Sb4AlP5 [I-4m2] was studied in r2SCAN, where its ρ equals 4.256 g cm⁻³, its mean nearest-neighbour distance equals 2.566 Å, its length of lattice vector a equals 3.837 Å, its lattice parameter c equals 35.46 Å and its Sb-site bond length averaged over the 4 nearest neighbours equals 2.684 Å.
Within TM, HfNb$_{2}$Sn [P2$_{1}$/m, monoclinic] is found to have a volume of 19.8 Å³ per atom.
Sn$_{4}$Pb [P$\bar{3}$m1, trigonal] (constrained to the In$_{4}$Pb lattice) was studied in LDA, where its electronic DOS in a window of about ±0.2 eV centered on the Fermi energy equals 0.521 states/eV per atom.
Within r²SCAN0, ordered InSe$_{0.25}$S$_{0.75}$ [Cm, monoclinic] is found to have a computed direct band gap of 2.272 eV.
Within r2SCAN, Ruddlesden–Popper Sr$_{3}$V$_{2}$O$_{7}$ is found to have a length of lattice vector a of 3.851 Å, a lattice parameter c of 20.15 Å, a ρ of 5.300 g cm⁻³, a mean nearest-neighbour distance of 2.090 Å, a minimum first-shell distance around Sr of 2.502 Å and a distance from Sr to its farthest first-shell neighbor of 2.728 Å. As measured, Sr3V2O7 (I4/mmm) has a = 3.839, c = 20.262 Å (single crystal, single-crystal diffraction).
Within GLLB-SC, sodium tantalate [Cmmm, orthorhombic] is found to have an electron band mass of 0.64 m₀.
Hf$_{5}$Ga$_{4}$ [P6$_{3}$/mcm, hexagonal] (constrained to the Hf$_{5}$Al$_{4}$ lattice) was studied in PBEsol, where its stiffness matrix element C33 equals 190.8 GPa, its stiffness matrix element C44 equals 10.02 GPa, its Poisson's ratio (Hill) equals 0.379, its longitudinal wave speed c$_{L}$ in a polycrystal equals 3.640 km/s, its polycrystalline transverse sound velocity equals 1.607 km/s and its Debye characteristic temperature from elastic data equals 203.3 K.
Hf$_{2}$Mn$_{3}$Ru [R$\bar{3}$m, rhombohedral] was studied in LDA (remark: doubtful), where its volume equals 13.7 Å³ per atom.